Calculated properties

Experiment gives Mg2SiO4 (Pnma) a volume of 10.37 Å³/atom (295 K, diffraction). OFR2 gives Mg2SiO4 (Cmc21) a cell volume per atom of 8.7 A^3/atom.
SevenNet-l3i5 (machine-learned potential) gives InAl$_{3}$P$_{3}$As (Pmm2, No. 25) ((001) biaxial strain, ε = -0.75%) a cell volume per atom of 22.7 A^3/atom.
r2SCAN+D3(BJ)-ATM predicts that tetradymite-type Bi$_{2}$Te$_{2}$Se (R-3m, No. 166) ([1-100] axis strained uniaxially by +1.5%) has a cell volume per atom of 33.4 A^3/atom.
r2SCAN+rVV10 predicts that ordered ZnS$_{0.875}$Se$_{0.125}$ (P3m1, No. 156) has a cell volume per atom of 19.7 A^3/atom.
rMS-RPBEl gives chalcopyrite magnesium silicon arsenide a cell volume per atom of 24.0 A^3/atom.
rVV10 gives fluorine (F) (P6$_{3}$/m, No. 176) (pressure: 1 GPa) a cell volume per atom of 14.3 A^3/atom.
HSE06 gives Ge$_{7}$C (Amm2, No. 38) ((001) biaxial strain, ε = -0.8%) a cell volume per atom of 19.8 A^3/atom.
r2SCAN+rVV10 predicts that HfZrNbTe6 (P3m1) (+0.8% biaxial strain in the (0001) plane) has a cell volume per atom of 29.8 A^3/atom.
HISS gives titanium niobium carbide (TiNbC) (Cm, No. 8) a cell volume per atom of 13.3 A^3/atom.
When PbSnO3 (Fd-3m) is measured, the volume is 15.39 Å³/atom (diffraction). PBEsol gives PbSnO3 (R-3) a cell volume per atom of 16.5 A^3/atom.
r2SCAN predicts that intermetallic CaCuSn (P4/nmm, No. 129) has a cell volume per atom of 23.2 A^3/atom.
r2SCAN gives Al$_{3}$As$_{2}$Sb (Imm2, No. 44) ((010) biaxial strain, ε = +3%) a cell volume per atom of 26.1 A^3/atom.
LDA predicts that Cd4Zn3S6Se (R3m) has a cell volume per atom of 22.3 A^3/atom.
As measured, SrSeO4 (P21/c) has a volume of 14.52 Å³/atom (diffraction). r2SCAN+D4 predicts that SrSeO4 (I41/a) has a cell volume per atom of 13.8 A^3/atom.
r2SCAN+rVV10 predicts that intermetallic CrCu$_{5}$ (Cmmm, No. 65) (remark: not the ground state) has a cell volume per atom of 11.9 A^3/atom.
When NO2 (P21/c) is measured, the volume is 13.54 Å³/atom (228 K, diffraction). HSE06+D3 predicts that monoclinic nitrogen dioxide (P2$_{1}$/c, No. 14) has a cell volume per atom of 13.2 A^3/atom.
WC predicts that rock-salt magnesium selenide (pressure: 6 GPa) has a cell volume per atom of 18.8 A^3/atom.
LDA predicts that IrPTe (P2$_{1}$3, No. 198) has a cell volume per atom of 18.1 A^3/atom.
In the lab, unstrained Bi2O3 (P-421c) shows a volume of 16.88 Å³/atom (diffraction). r2SCANh+SOC gives HP-bismuth oxide ((10-10) biaxial strain, ε = +0.8%) a cell volume per atom of 16.3 A^3/atom.
HSE06 gives lanthanum lithium oxide (LaLiO$_{2}$) (P6$_{3}$/mmc, No. 194) a cell volume per atom of 17.7 A^3/atom.
vdW-DF2 gives intermetallic Mo$_{2}$WRu$_{3}$Ni$_{6}$ (C2/m, No. 12) a cell volume per atom of 13.7 A^3/atom.
Experiment gives LiZnN (F-43m) a volume of 9.67 Å³/atom (diffraction). AM05 gives lithium zinc nitride (LiZnN) (F-43m, No. 216) a cell volume per atom of 9.6 A^3/atom.
Measurements on CdSe (P63mc) find a volume of 28.05 Å³/atom (diffraction). HSE06 predicts that CdSe (I4/m) has a cell volume per atom of 34.5 A^3/atom.
In the lab, BaS3 (P21212) shows a volume of 24.16 Å³/atom (diffraction). HISS predicts that barium trisulfide (BaS$_{3}$) (P-42$_{1}$m, No. 113) has a cell volume per atom of 24.8 A^3/atom.